When C16 Zr2Ni (I4/mcm) (+0.75% uniaxial strain along [110]) is calculated with PET-OMat-S (machine-learned potential), the average volume per atom is 18.5 Å³ per atom. In experiments on unstrained Zr2Ni (I4/mcm), the volume is 18.47 Å³/atom (diffraction).
When Ga5AlP4As2 (P3m1) (+1% uniaxial strain along [11-20]) is calculated with DFT-LDA, the average volume per atom is 20.9 Å³ per atom.
When SrCaPt3Zn (R3m) (at 20 GPa) is calculated with revTPSS, the average volume per atom is 16.6 Å³ per atom.
We ran PET-OMat-S (machine-learned potential) on antiperovskite La3InN (Pm-3m) and found that its average volume per atom is 27.2 Å³ per atom. When it is measured, the volume is 26.96 Å³/atom (diffraction).
We ran r²SCANh on RbTlPb2Cl6 (R3) and found that its average volume per atom is 34.0 Å³ per atom.
When Ruddlesden-Popper Ba2SnO4 (+3% uniaxial strain along [100]) is calculated with PET-MAD-S 1.6 (machine-learned potential), the average volume per atom is 16.7 Å³ per atom. As measured, unstrained Ba2SnO4 (I4/mmm) has a volume of 16.17 Å³/atom (diffraction).
We ran N12 on MgCd3Hg2S6 (P3m1) and found that its average volume per atom is 24.6 Å³ per atom.
We ran rVV10 on Ge2Bi2S5 (P-3m1) and found that its average volume per atom is 24.3 Å³ per atom.